CdAl₁₃Co₂ in Amm2, +1% (001) biaxial strain, out-of-plane dimension fixed | DFT-PBE | density of electronic states g(E) within roughly 0.4 eV on either side of the Fermi level: 0.441 states/eV per atom | strain-induced change in total energy: 2.037 meV atom⁻¹ | average of the two in-plane principal stresses (tension taken as positive): 1.956 GPa
Ga₂InY₃N₆ in P3m1 | PET-OMAD-S (machine-learned potential) | frequency of the lowest Γ-point optical mode (negative values denote imaginary frequencies): 46.48 1/cm
2H-tin(IV) sulfide in P-3m1, biaxial ε∥ = -2.4%, (0001) plane | r2SCAN+D3(BJ) | strain-induced change in total energy: 14.65 meV atom⁻¹ | average of the two in-plane principal stresses (tension taken as positive): -4.352 GPa
ordered Ga₀.₆₂₅Al₀.₃₇₅S in P3m1 | DFT-r2SCAN (remark: doubtful: it includes the strain energy of another functional's geometry) | ΔEf: -0.89 eV atom⁻¹
zinc-blende aluminum antimonide, +0.8% uniaxial deformation along [110] | DFT-PBE | atomic volume: 30.2 A^3/atom; vs measured: unstrained AlSb (F-43m): volume 28.86 Å³/atom (diffraction)
ZrMg₂SiO₆ in R3 | r2SCAN+rVV10 (remark: doubtful) | CBM effective mass: 1.43 mₑ
Ru₃OsSb₈ in C2/m | DFT-PBEsol | incompressibility: 134 GPa
CdK₄As₂ in R-3m | DFT-PBEsol | atomic volume: 37.5 A^3/atom; vs measured: volume 38.42 Å³/atom (diffraction)